PBE+U predicts that Li2NiAs2O7 (Imma) has a lattice parameter along the a axis of 6.914 Å, a b-axis length of 13.56 Å and a c of 7.311 Å. PBE predicts that SmCo4P2 (P4_2/mnm) has a lattice parameter along the a axis of 7.135 Å and a c of 3.562 Å. PBEsol predicts that HfWTi2O8 (Pmm2) (-1.5% biaxial strain in the (001) plane) has a lattice parameter along the a axis of 3.901 Å, a b-axis length of 6.285 Å, a c of 8.430 Å, a density of 4.709 g/cm³, an average nearest-neighbor distance ⟨d_NN⟩ of 1.882 Å and a shortest Ti–neighbor distance in the first coordination shell of 1.780 Å. PBEsol predicts that CoNiSi4 (C2/m) has a lattice parameter along the a axis of 12.51 Å, a b-axis length of 3.770 Å, a c of 6.535 Å, a density of 5.035 g/cm³, an average nearest-neighbor distance ⟨d_NN⟩ of 2.293 Å and a β (conventional cell) of 100.1 degrees. PBE predicts that H2CoSeO5 (C2/c) (-3% biaxial strain in the (001) plane) has a lattice parameter along the a axis of 6.874 Å, a b-axis length of 7.922 Å, a c of 7.808 Å, a density of 3.796 g/cm³, an average nearest-neighbor distance ⟨d_NN⟩ of 1.487 Å and a shortest H–neighbor distance in the first coordination shell of 1.004 Å. PBEsol gives hcp Cd (P6_3/mmc) (-3% biaxial strain in the (0001) plane) a lattice parameter along the a axis of 2.838 Å, an average nearest-neighbor distance ⟨d_NN⟩ of 2.838 Å and a shortest Cd–neighbor distance in the first coordination shell of 2.838 Å. Experimentally, unstrained Cd (hcp, P63/mmc) has a = 2.979, c = 5.617 Å (298 K). PBEsol predicts that W2MoN3 (P-6m2) (-3% uniaxial strain along [1-100]) has a lattice parameter along the a axis of 2.788 Å, a c of 8.676 Å, a density of 14.12 g/cm³, an average nearest-neighbor distance ⟨d_NN⟩ of 2.141 Å, a shortest Mo–neighbor distance in the first coordination shell of 2.196 Å and a distance from Mo to its farthest first-shell neighbor of 2.221 Å. PBE predicts that spinel CoRh2O4 (at 4 GPa) has a lattice parameter along the a axis of 8.497 Å, a density of 7.119 g/cm³, an average nearest-neighbor distance ⟨d_NN⟩ of 1.989 Å, a shortest Co–neighbor distance in the first coordination shell of 1.961 Å, a distance from Co to its farthest first-shell neighbor of 1.961 Å and a volume strain ε_V of -2.073 %. In the lab, CoRh2O4 (spinel, Fd-3m) at ambient pressure shows a = 8.495 Å. PBE+U predicts that Sr2IrNiO6 (I4/m) has a lattice parameter along the a axis of 5.587 Å and a c of 8.075 Å. PBE+U gives NaCdFeF6 (P321) a lattice parameter along the a axis of 9.315 Å and a c of 5.106 Å. PBEsol predicts that ordered InAs0.5Sb0.5 (R3m) (-1% uniaxial strain along [1-100]) has a lattice parameter along the a axis of 4.435 Å, a c of 43.78 Å, a density of 5.655 g/cm³, an average nearest-neighbor distance ⟨d_NN⟩ of 2.696 Å, a shortest In–neighbor distance in the first coordination shell of 2.632 Å and a distance from In to its farthest first-shell neighbor of 2.828 Å. PBE gives Pt2PdNiGe4 (Pm) a lattice parameter along the a axis of 5.688 Å, a b-axis length of 3.661 Å, a c of 6.157 Å, a density of 10.96 g/cm³, an average nearest-neighbor distance ⟨d_NN⟩ of 2.468 Å and a β (conventional cell) of 90.02 degrees. PBE predicts that ordered Al0.75Ga0.25Sb0.5As0.5 (Fmm2) (+0.8% biaxial strain in the (001) plane) has a lattice parameter along the a axis of 8.519 Å, a b-axis length of 8.534 Å, a c of 11.89 Å, a density of 4.179 g/cm³, an average nearest-neighbor distance ⟨d_NN⟩ of 2.566 Å and a shortest As–neighbor distance in the first coordination shell of 2.532 Å. PBEsol gives Mg2ZnO3 (Pmmm) (at 6 GPa) a lattice parameter along the a axis of 2.963 Å, a b-axis length of 4.183 Å, a c of 8.879 Å, a density of 4.888 g/cm³, an average nearest-neighbor distance ⟨d_NN⟩ of 2.085 Å and a shortest O–neighbor distance in the first coordination shell of 2.065 Å. PBEsol gives wadsleyite (Mg2SiO4) (Imma) a lattice parameter along the a axis of 5.713 Å, a b-axis length of 11.46 Å, a c of 8.261 Å, a density of 3.456 g/cm³, an average nearest-neighbor distance ⟨d_NN⟩ of 1.787 Å and a shortest Mg–neighbor distance in the first coordination shell of 2.019 Å. In the lab, Mg2SiO4 (Imma) shows a = 5.698, b = 11.462, c = 8.257 Å (diffraction, on the paper's own axes) and a density of 3.477 g/cm³ (β, wadsleyite, calculated from X-ray cell). r²SCAN gives LiCu3 (I4/mmm) a lattice parameter along the a axis of 3.587 Å, a c of 7.217 Å, a density of 7.066 g/cm³ and an average nearest-neighbor distance ⟨d_NN⟩ of 2.537 Å. PBEsol predicts that cubic BaTiO3 (Pm-3m) has a lattice parameter along the a axis of 3.979 Å, a density of 6.149 g/cm³, an average nearest-neighbor distance ⟨d_NN⟩ of 2.154 Å, a shortest Ba–neighbor distance in the first coordination shell of 2.813 Å and a distance from Ba to its farthest first-shell neighbor of 2.813 Å. When it is measured, a = 4 Å (cubic perovskite, approximate) and the density is 6.02 g/cm³ (cubic). PBEsol gives NiSi2 (Fm-3m) a lattice parameter along the a axis of 5.389 Å, a density of 4.874 g/cm³, an average nearest-neighbor distance ⟨d_NN⟩ of 2.334 Å, a shortest Si–neighbor distance in the first coordination shell of 2.334 Å and a distance from Si to its farthest first-shell neighbor of 2.334 Å. In the lab, it shows a = 5.395 Å (fluorite) and a density of 4.8 g/cm³ (300 K). r²SCAN predicts that B33 ZrNi (Cmcm) (-0.8% biaxial strain in the (001) plane) has a lattice parameter along the a axis of 3.244 Å, a b-axis length of 9.924 Å, a c of 4.080 Å, a density of 7.582 g/cm³, an average nearest-neighbor distance ⟨d_NN⟩ of 2.644 Å and a shortest Ni–neighbor distance in the first coordination shell of 2.624 Å. In experiments on ZrNi (Cmcm), a = 3.268, c = 4.101 Å (on the paper's own axes). PBE+D3(BJ) predicts that BiSbGa2Te6 (Pm) has a lattice parameter along the a axis of 7.266 Å, a b-axis length of 4.115 Å, a c of 10.00 Å, a density of 7.051 g/cm³, an average nearest-neighbor distance ⟨d_NN⟩ of 2.884 Å and a β (conventional cell) of 103.2 degrees. r²SCAN predicts that hcp Zn (P63/mmc) (at 10 GPa) has a lattice parameter along the a axis of 2.544 Å, a c of 4.717 Å, a density of 8.213 g/cm³, an average nearest-neighbor distance ⟨d_NN⟩ of 2.544 Å, a shortest Zn–neighbor distance in the first coordination shell of 2.544 Å and a distance from Zn to its farthest first-shell neighbor of 2.544 Å. When Zn (hcp, P63/mmc) at ambient pressure is measured, a = 2.665, c = 4.947 Å (298 K). When Zn (hexagonal close-packed, P63/mmc) at ambient pressure is measured, the density is 7.14 g/cm³. PBE predicts that cubic SrHfO3 (Pm-3m) has a lattice parameter along the a axis of 4.139 Å, a density of 7.358 g/cm³, an average nearest-neighbor distance ⟨d_NN⟩ of 2.241 Å, a shortest Hf–neighbor distance in the first coordination shell of 2.069 Å and a distance from Hf to its farthest first-shell neighbor of 2.069 Å. As measured, SrHfO3 (Pm-3m) has a = 4.08 Å (E2_1 (perovskite type), listed as cubic, diffraction). As measured, SrHfO3 (orthorhombic perovskite, Pnma) has a density of 7.6 g/cm³. r²SCAN predicts that MoAl (Cmmm) (+1.5% uniaxial strain along [100]) has a lattice parameter along the a axis of 3.328 Å, a b-axis length of 4.311 Å, a c of 4.237 Å, a density of 6.716 g/cm³, an average nearest-neighbor distance ⟨d_NN⟩ of 2.694 Å and a shortest Al–neighbor distance in the first coordination shell of 2.694 Å. PBE gives Ru2Co2PtAl5 (P4mm) (+2.4% uniaxial strain along [001]) a lattice parameter along the a axis of 2.963 Å, a c of 14.98 Å, a density of 8.203 g/cm³, an average nearest-neighbor distance ⟨d_NN⟩ of 2.544 Å, a shortest Pt–neighbor distance in the first coordination shell of 2.664 Å and a distance from Pt to its farthest first-shell neighbor of 3.127 Å. PBE predicts that ZnTiBi2 (P3m1) (+2.4% biaxial strain in the (0001) plane) has a lattice parameter along the a axis of 4.482 Å, a c of 7.083 Å, a density of 7.158 g/cm³, an average nearest-neighbor distance ⟨d_NN⟩ of 2.773 Å, a shortest Zn–neighbor distance in the first coordination shell of 2.776 Å and a distance from Zn to its farthest first-shell neighbor of 3.035 Å. PBE predicts that Sc2Mo4Al3C3 (Cmcm) (+0.8% biaxial strain in the (001) plane) has a lattice parameter along the a axis of 9.469 Å, a b-axis length of 5.428 Å, a c of 13.47 Å, a density of 5.667 g/cm³, an average nearest-neighbor distance ⟨d_NN⟩ of 2.278 Å and a shortest Al–neighbor distance in the first coordination shell of 2.718 Å. PBE predicts that Zn2Ni3O5 (R-3m) (spins ferromagnetic) has a lattice parameter along the a axis of 3.026 Å, a c of 36.84 Å, a density of 6.598 g/cm³ and an average nearest-neighbor distance ⟨d_NN⟩ of 2.132 Å. PBEsol predicts that Fe5Co3 (Im-3m) has a lattice parameter along the a axis of 5.604 Å, a density of 8.606 g/cm³, an average nearest-neighbor distance ⟨d_NN⟩ of 2.427 Å, a shortest Fe–neighbor distance in the first coordination shell of 2.427 Å and a distance from Fe to its farthest first-shell neighbor of 2.427 Å. PBEsol gives ordered NbAs0.25P0.75 (C2) (+3% uniaxial strain along [010]) a lattice parameter along the a axis of 4.701 Å, a b-axis length of 11.70 Å, a c of 4.701 Å, a density of 6.931 g/cm³, an average nearest-neighbor distance ⟨d_NN⟩ of 2.535 Å and a shortest Nb–neighbor distance in the first coordination shell of 2.523 Å. PBEsol predicts that ordered Sn0.5Si0.5O2 (F-43m) (at 1.5 GPa) has a lattice parameter along the a axis of 8.105 Å, a density of 2.629 g/cm³, an average nearest-neighbor distance ⟨d_NN⟩ of 1.663 Å, a shortest O–neighbor distance in the first coordination shell of 1.617 Å, a distance from O to its farthest first-shell neighbor of 1.617 Å and a volume strain ε_V of -1.318 %. r²SCAN predicts that RuCoNiSi6 (I4mm) (at 4.5 GPa) has a lattice parameter along the a axis of 3.741 Å, a c of 16.79 Å, a density of 5.472 g/cm³, an average nearest-neighbor distance ⟨d_NN⟩ of 2.302 Å, a shortest Co–neighbor distance in the first coordination shell of 2.268 Å and a distance from Co to its farthest first-shell neighbor of 2.295 Å. PBE+U predicts that EuPt8NiAl2 (I4_1/amd) has a lattice parameter along the a axis of 10.87 Å and a c of 6.795 Å.